| Formula | Space group | Case | Theory | Remark | Result | measured |
|---|---|---|---|---|---|---|
| YWO4 (yttrium tungsten oxide) | I4_1/a, #88 | at a pressure of 6 GPa | DFT-PBEsol | - | density of states within about 0.4 eV of the Fermi level 0.634 states/eV per atom | - |
| ZnHfO3 (zinc hafnium oxide) | R3c, #161 | - | DFT-PBEsol | doubtful | bulk modulus 188 GPa | - |
| intermetallic Sc3IrZn2 | I4/mmm, #139 | under biaxial strain of +1% in the (001) plane | DFT-r2SCAN | - | strain normal to the (001) plane -0.952 % | - |
| SrLa2RuO6 | R-3 | - | DFT-HSE06 | doubtful: it includes the strain energy of another functional's geometry | formation energy -2.7 eV/atom | - |
| wolframite-type NiMoO4 | - | +1.6% uniaxial deformation along [010], cell otherwise fixed | DFT-PBEsol | - | magnetic moment 0.3 μB/atom | - |
| Sc3InO (scandium indium oxide) | Pm-3m, #221 | - | vdW-DF2 | - | formation energy -1.5 eV/atom | - |
| Ca4TiN4 | P-1 | -3% uniaxial strain along [001] | DFT-r2SCAN | - | lattice constant a 6.010 Å; lattice constant b 6.092 Å; lattice constant c 8.705 Å; density 3.119 g/cm³; mean distance to the nearest neighbour 2.142 Å; shortest distance from Ti to its first shell of neighbours 1.930 Å | Ca4TiN4 (P-1): a = 5.976, b = 6.013, c = 8.988 Å (crystal structure determination, on the paper's own axes) |
| RbNa2Au3BiP | R3m, #160 | - | DFT-r2SCAN | - | hole mass (harmonic mean over directions) 0.206 m_e | - |
| intermetallic Pd2Pt7AuAg | Cm, #8 | under biaxial strain of -0.5% in the (010) plane | DFT-r2SCAN | - | longest distance from Pt to its first shell of neighbours 2.932 Å; strain normal to the (010) plane 0.784 % | - |
| Nb2CoAl3 | R-3m | - | N12 | without LO-TO splitting | highest zone-center phonon 569 cm-1 | - |
| intermetallic NiAg | Pmma, #51 | FM | DFT-HSE06 | doubtful: it includes the strain energy of another functional's geometry | formation energy 0.2 eV/atom | - |
| intermetallic Mg2PdAl | P4/mmm, #123 | - | DFT-PBEsol | - | lowest optical phonon at the zone centre (negative if imaginary) 106.5 cm⁻¹ | - |